DFT results

crystal & symmetry & system & measured & method & cell volume per atom [Å3/atom] \\
\hline
TlO$_{4}$Cl & F$\bar{4}$3m, no. 216 & biaxially strained by +1.5% in the (110) plane & unstrained TlO4Cl (F-43m): volume 18.36 Å³/atom (diffraction) & SevenNet-l3i5 (machine-learned potential) & 20 \\
SbNiS3 & C2/m & - & - & r2SCAN+rVV10 & 19 \\
BaAlSiH & P3m1, no. 156 & - & - & PET-OMAD-S+D3(BJ) (machine-learned potential) & 19 \\
AlB$_{5}$Sb$_{6}$ & P$\bar{6}$m2, no. 187 & - & - & PBE+D3(BJ) & 21 \\
Al2PAs & P-4m2 & - & - & PBE+D4 & 21 \\
PtNi3Si4 & P21 & +1.5% uniaxial strain along [001] & - & MACE-MPA-0 (machine-learned potential) & 13 \\
NbVN$_{2}$ & P4/mmm, no. 123 & - & - & MACE-MPA-0 (machine-learned potential) & 10 \\
Sr4SeS3 & Pm-3m & - & - & PET-OMat-S (machine-learned potential) & 29 \\
Si5CGe4 & I-4m2 & +2% biaxial strain in the (001) plane & - & GFN1-xTB (tight binding) & 21 \\
ordered Ta$_{0.75}$Nb$_{0.25}$Co$_{2}$ & R3m, no. 160 & ↑↓↑↓ spin stacking of (11$\bar{2}$0) planes & - & DFT (PBE) & 13 \\
RbCuGaN$_{2}$ & P$\bar{4}$m2, no. 115 & - & - & DFT-LDA & 17 \\
Ba$_{2}$ZrSnO$_{6}$ & Fm$\bar{3}$m, no. 225 & uniaxial [111] strain of -1.5% & - & PET-OMAD-S (machine-learned potential) & 14 \\